DFT results

According to PBE0, cubic boron monophosphide (pressurized to 5 GPa) has a calculated E_g of 2.64 eV. Experimentally, BP (zincblende, F-43m) at ambient pressure has a band gap of 2.1 eV (300 K).
According to PBE, Li5Mg3 (Cmmm) (remark: doubtful: the cell and its end members may not have kept one structure) has a ΔE_mix vs. P63/mmc Mg and P63/mmc Li of -45.16 meV atom⁻¹.
At the MS2 level, MgZn2O3 (No. 139) (-2.25% strain along [001], no Poisson relaxation) shows a calculated E_g of 1.79 eV. In the lab, MgZn2O3 (alloy, P63mc) shows a band gap of 3.99 eV (film, optical transmission).
At the PBE+D3(BJ) level, B1 table salt (+1.6% axial strain in the [110] direction) shows an atomic volume of 22.2 Å3/atom. In the lab, unstrained NaCl (Fm-3m) shows a volume of 21.99 Å³/atom (293 K, diffraction).
According to PBEsol, rutile iridium dioxide (pressurized to 6 GPa) (remark: without LO-TO splitting) has a highest Γ-point phonon frequency of 787 1/cm. When IrO2 (rutile, P42/mnm) at ambient pressure is measured, the highest zone-centre phonon is 752 cm⁻¹ (Raman scattering).
According to GW (G₀W₀@LDA), beryllium telluride (BeTe) (No. 216) (pressurized to 6 GPa) has a calculated E_g^dir of 4.575 eV. In experiments on BeTe (F-43m) at ambient pressure, the smallest direct gap is 4.1 eV (298 K).
At the Stillinger-Weber (force field) level, zinc-blende CdTe (F-43m) (+1.5% biaxial strain in the (001) plane) shows an E_strain of 2.197 meV atom⁻¹ and an average in-plane normal stress (+ tensile, − compressive) of 0.672 GPa.
At the PBE+D3(BJ) level, cubic diamond (carbon) (ε_biax = -2% in the (001) plane) shows an E_strain of 16.63 meV atom⁻¹ and an average in-plane normal stress (+ tensile, − compressive) of -24.39 GPa.